{"formula": "indium aluminum nitride (InAl4N5)", "sg": "#166", "case": "at a pressure of 8 GPa", "xc": "DFT-r2SCAN", "lattice constant a [angstrom]": 2.912, "cell parameter along the c axis [angstrom]": 36.06, "mass density [g/cc]": 5.507, "average distance from each atom to its closest neighbor [angstrom]": 2.044, "minimum first-shell coordination distance d_min of N [angstrom]": 2.008, "first-shell N bond distance (max.) [angstrom]": 2.232}
{"formula": "rutile HfO2", "sg": "P42/mnm", "xc": "DFT-PBEsol", "lattice constant a [angstrom]": 4.811, "cell parameter along the c axis [angstrom]": 3.198, "mass density [g/cc]": 9.444, "average distance from each atom to its closest neighbor [angstrom]": 2.076, "mean separation ⟨d⟩ between hafnium and its 6 closest neighbors [angstrom]": 2.077, "lab value": "HfO2 (phase not stated): density = 10.108 g/cm³ (X-ray diffraction)"}
{"formula": "infinite-layer LaNiO2", "xc": "DFT-r2SCAN", "lattice constant a [angstrom]": 3.942, "cell parameter along the c axis [angstrom]": 3.379, "mass density [g/cc]": 7.259, "average distance from each atom to its closest neighbor [angstrom]": 2.127, "mean separation ⟨d⟩ between oxygen and its 2 closest neighbors [angstrom]": 1.971, "lab value": "a = 3.958, c = 3.363 Å (infinite-layer tetragonal, 300 K, powder XRD)"}
{"formula": "SrO2 (strontium dioxide)", "sg": "#71", "xc": "DFT-HSE06", "lattice constant a [angstrom]": 4.209, "lattice constant b [angstrom]": 4.450, "cell parameter along the c axis [angstrom]": 4.907, "mass density [g/cc]": 4.323, "average distance from each atom to its closest neighbor [angstrom]": 1.841, "minimum first-shell coordination distance d_min of Sr [angstrom]": 2.563, "lab value": "SrO2 (tetragonal, I4/mmm): density = 4.71 g/cm³ (X-ray density)"}
{"formula": "Ba2NF", "sg": "#166", "case": "(0001) in-plane biaxial strain of +2.4%", "xc": "DFT-r2SCAN", "lattice constant a [angstrom]": 4.090, "cell parameter along the c axis [angstrom]": 19.44, "mass density [g/cc]": 5.441, "average distance from each atom to its closest neighbor [angstrom]": 2.826, "minimum first-shell coordination distance d_min of N [angstrom]": 2.786, "first-shell N bond distance (max.) [angstrom]": 2.786}
{"formula": "titanium zirconium tin sulfide (TiZrSnS6)", "sg": "#8", "case": "(001) in-plane biaxial strain of -1.6%", "xc": "r2SCAN+D3(BJ)", "lattice constant a [angstrom]": 12.98, "lattice constant b [angstrom]": 3.525, "cell parameter along the c axis [angstrom]": 8.749, "mass density [g/cc]": 3.873, "average distance from each atom to its closest neighbor [angstrom]": 2.463, "minimum first-shell coordination distance d_min of Sn [angstrom]": 2.512}
{"formula": "ZrGeSb", "sg": "#129", "case": "under uniaxial strain of -1% in the [001] direction", "xc": "DFT-r2SCAN", "lattice constant a [angstrom]": 3.833, "cell parameter along the c axis [angstrom]": 8.609, "mass density [g/cc]": 7.501, "average distance from each atom to its closest neighbor [angstrom]": 2.850, "minimum first-shell coordination distance d_min of Ge [angstrom]": 2.710, "first-shell Ge bond distance (max.) [angstrom]": 2.881}
{"formula": "Ge2SiN4", "sg": "#160", "xc": "DFT-r2SCAN", "lattice constant a [angstrom]": 5.699, "cell parameter along the c axis [angstrom]": 13.94, "mass density [g/cc]": 5.828, "average distance from each atom to its closest neighbor [angstrom]": 1.863}